Calculated properties

At the DFT (r2SCAN) level, CdRhTi4 (space group P4/mmm) shows a modulus of elasticity in shear of 58 GPa and a Young's modulus of 152 GPa.

At the r2SCAN+rVV10 level, AuI2Br (space group P-1) shows a density of 6.37 g/cc, an energy above the convex hull of competing phases of 6 meV/atom and a cohesive energy of 2.10 eV/atom.

At the r2SCAN+rVV10 level, Th5Gd2Ba3As10 (space group R-3m) (remark: the magnetic order is undecided) shows a largest site-resolved magnetic moment of 7.06 Bohr magnetons, a magnetic polarization J of 0.00 T, a magnitude of the spin polarisation P at the Fermi energy of 0.0 % and an energy of the lowest non-ferromagnetic order relative to the ferromagnetic state of -1 meV per magnetic atom.

At the DFT (r2SCAN) level, UThCP (space group P4/nmm) shows a formation energy per atom of -0.85 eV/atom.

According to DFT-PBE, GdO2H (space group R-3m) has an average volume per atom of 12.9 Å^3/atom.

At the the RPA on formation and cohesion (on PBEsol's orbitals) level, BeScSi (space group P6_3/mmc) shows a ΔE_f^RPA of -0.60 eV/atom and a cohesive energy in the random-phase approximation of 4.32 eV/atom.

According to r2SCAN+rVV10, CsCuO2 (space group Fd-3m) has an average volume per atom of 18.2 Å^3/atom. Measurements on CsCuO2 (Cmcm) find a volume of 21.59 Å³/atom (diffraction).

According to r2SCAN+rVV10, HoScO2Br2 (space group Pmma) (remark: 4f moments left out) has a magnetic moment of 0.00 Bohr magnetons per atom.

At the DFT (r2SCAN) level, MgSiF6 (space group P-31c) shows a density of 3.25 g/cc, an energy above the convex hull of competing phases of 21 meV/atom and a cohesive energy of 5.05 eV/atom.

According to r2SCAN+rVV10, LuLi3I6 (space group C2) has a magnetic moment of 0.00 Bohr magnetons per atom.

According to r2SCAN+rVV10, Ra2P2S6 (space group P2_1/c) has an average volume per atom of 26.3 Å^3/atom.

At the hybrid DFT (HSE06) level, K2PdTe2 (space group Immm) shows a calculated energy gap of 0.93 eV.

According to DFT (r2SCAN), NiMnP (space group P4/nmm) has a magnetic moment of 0.00 Bohr magnetons per atom.

According to r2SCAN+U, Mo2GdBaO6 (space group P2_1) has an average volume per atom of 13.2 Å^3/atom.

According to DFT-PBE, LaNiSiH (space group I41md) has a formation energy per atom of -0.59 eV/atom.

According to DFT (r2SCAN), CaFeN (space group P42/mmc) has a magnitude of the spin polarisation P at the Fermi energy of 0.0 %.

According to PBEsol+DMFT at 600 K, cubic spinel Rh2LiO4 (double counting: following, kelvin: 600) has a proportion of states on the magnetic ions at the poorer edge of the DMFT band gap, defined as 0 if the gap is absent or set by a broad band of 0.0 %.

At the r2SCAN+rVV10 level, TaK3S4 (space group I-43m) shows a formation energy per atom of -1.45 eV/atom.

According to DFT (r2SCAN), Cu5LuS4 (space group C2/m) has a formation energy per atom of -0.71 eV/atom.

At the r2SCAN+rVV10 with independent particles and HSE06's gap, where absorption reaches 1 per μm level, Cd2Cs3F7 (space group I4/mmm) (gap: HSE06, wavelength: 589, thickness: 500) (remark: by direct transitions alone, 1.19 eV above the indirect gap) shows an E(α = 1 μm⁻¹) of 7.02 eV.

At the DFT (r2SCAN) level, In2Pd6Si (space group P-62m) shows a B_0 of 144 GPa.

According to r2SCAN+rVV10, GaCsTe2 (space group C2/c) has a formation energy per atom of -0.89 eV/atom.

According to DFT (r2SCAN), Rh3GdB2 (space group P6/mmm) has a modulus of elasticity in shear of 69 GPa and a Young's modulus of 187 GPa.

According to DFT (r2SCAN), Cs2As4O7 (space group C2) has a formation energy per atom of -1.49 eV/atom.

According to r2SCAN+U, Mn2S3O12 (space group C2) has a density of 3.21 g/cc. Experiment gives Mn2S3O12 (hexagonal, R-3) a density of 3.24 g/cm³.

According to DFT (r2SCAN), OsCrSr3O7 (space group I4mm) has a magnetic moment of 0.00 Bohr magnetons per atom.

At the HSEsol level, MgCuAcS3 (space group Cmcm) shows a calculated energy gap of 2.17 eV.

According to DFT (r2SCAN), PaCeRa2O6 (space group C2/m) (remark: the magnetic order is undecided) has a largest site-resolved magnetic moment of 0.93 Bohr magnetons, a magnetic polarization J of 0.06 T and an energy of the lowest non-ferromagnetic order relative to the ferromagnetic state of 0.0 meV per magnetic atom.

At the r2SCAN+D4 level, N2H4S6Cl8 (space group C2) shows an average volume per atom of 21.9 Å^3/atom.

At the DFT (r2SCAN) level, anti-NiAs-type RhB (spin polarisation off) shows a calculated energy gap of 0.00 eV.

At the hybrid DFT (HSE06) level, Cs2O (space group Fd-3m) shows a calculated energy gap of 2.21 eV. Experiment gives Cs2O (R-3m) a band gap of 2.0 eV (approximate).

According to r2SCAN+rVV10, H4P3O3Cl7 (space group P1) has a formation energy per atom of -0.98 eV/atom.